Compound & Space group & System & Theory & Remark & Atomic volume [Å³/atom] & lab value \\
\hline
H$_4$PbNCl$_3$ & R3, no. 146 & at 4 GPa & GGA-PBEsol & - & 17.0 & - \\
Fr$_3$TeSe & P$\bar{6}$, no. 174 & - & GGA-PBEsol & - & 48.1 & - \\
Mn3Pd & Pm-3m & - & rMS-RPBEl & doubtful & 11.9 & - \\
GdTeSe$_2$O & P4/nmm, no. 129 & - & HSE & - & 22.4 & - \\
α-krypton difluoride & - & - & r²SCAN+rVV10 & - & 17.3 & - \\
bismuth niobate (BiNbO$_4$) & C2, no. 5 & - & GGA-PBEsol & doubtful: two programs disagree under PBEsol & 15.4 & BiNbO4 (P-1): volume 13.55 Å³/atom (diffraction) \\
Sn$_8$PbGe & P4/m, no. 83 & - & r²SCAN & - & 27.0 & - \\
cerium oxyselenide (Ce$_2$O$_2$Se) & P$\bar{3}$m1, no. 164 & - & GGA-PBEsol & - & 18.5 & - \\
InAlSb$_2$ & P$\bar{4}$m2, no. 115 & -0.8% biaxial strain in the (001) plane & r²SCAN & - & 31.9 & - \\
Cu$_4$Zn$_2$Sn$_2$Se$_7$S & P1, no. 1 & at 4.5 GPa & r²SCAN & - & 21.4 & - \\
GaB$_4$P$_5$ & R3m, no. 160 & - & r²SCAN & - & 13.2 & - \\
Ag$_2$CuPSe$_4$ & I$\bar{4}$, no. 82 & - & r²SCAN & - & 23.3 & - \\